## CPO$_2$NF$_2$ (space group No. 82)
r²SCAN+D4 results
mean atomic volume: 14.2 Å³ per atom
experiment: volume 14.95 Å³/atom (135 K, diffraction)

## Ba$_2$Hg$_3$O$_4$I$_2$ (space group No. 12)
DFT (LDA) results
mean atomic volume: 23.0 Å³ per atom

## Fe$_4$CoB$_2$P (space group No. 140)
DFT-r2SCAN results
mean atomic volume: 9.5 Å³ per atom

## CsCrTe$_2$ (cesium chromium telluride) (space group No. 119)
DFT-r2SCAN results
mean atomic volume: 37.8 Å³ per atom

## CuAlPN$_3$ (space group No. 20)
r²SCANh results
mean atomic volume: 9.8 Å³ per atom

## La$_3$Bi$_5$O$_8$Te$_4$ (space group No. 99)
r²SCAN+D4 results
mean atomic volume: 20.8 Å³ per atom

## MnPd$_2$F$_6$ (manganese palladium fluoride) (space group No. 146)
DFT-HSE06 results
mean atomic volume: 15.1 Å³ per atom

## Ba$_2$TaO$_3$N (space group No. 63), no spin
DFT-PBE results
mean atomic volume: 16.6 Å³ per atom